At the HSE06 level, PbLu2S4 in Pnma shows a calculated lowest direct bandgap of 3.14 eV.
At the r2SCAN level, BaRh12B6 in R-3m shows a crystallographic density D_x of 9.80 g cm⁻³, an energy relative to competing phases of -2 meV/atom, a cohesive energy E_c of 5.88 eV per atom and an electronic DOS g(E_F) of 0.78 per eV per atom.
At the r2SCAN level, the Ti2Ag(001) surface in I4/mmm shows a surface energy of 1.4 J/m2.
According to r2SCAN, the W2Al(103) surface in I4/mmm has a work function φ of 4.7 eV.
At the r2SCAN level, TmMn6Sn6 in P6/mmm (remark: 4f moments left out) shows a largest local moment of 3.62 Bohr magnetons, a saturation magnetic polarisation J_s of 0.00 T, an abs(P(E_F)) of 0.00 % and an energy of the lowest non-ferromagnetic order relative to the ferromagnetic state of -6 meV per magnetic atom.
According to r2SCAN, Ruddlesden-Popper strontium orthotitanate in I4/mmm has a mean atomic volume of 14 Å3/atom. Measurements on it find a volume of 13.58 Å³/atom (diffraction).
According to AFQMC on cohesion (with the RPA's size correction), CsCO2N4 in P-1 has a cohesive energy from auxiliary-field quantum Monte Carlo of 4.24 eV per atom and a correlation fraction of the cohesive energy (E_coh^corr/E_coh) of 58 %.
At the r2SCAN level, KCu2S3 in Cmcm shows a calculated electronic band gap of 0.0 eV.
According to HSE06, CaHoV2O6 in Pc (remark: 4f moments left out) has a net magnetic moment μ of 0.0 μB per atom.
At the r2SCAN level, cubic lithium bismuthide in Fm-3m shows a mean atomic volume of 19 Å3/atom.
According to derived from DFT (r2SCAN), KEr2CuSe4 in Cmcm (remark: 4f levels left out) has a r²SCAN bandgap before the G₀W₀ correction of 1.14 eV.
According to r2SCAN, MnFeGa in Pnma has a largest local moment of 3.38 Bohr magnetons, a saturation magnetic polarisation J_s of 1.69 T, an abs(P(E_F)) of 27 % and an energy of the lowest non-ferromagnetic order relative to the ferromagnetic state of 96 meV per magnetic atom.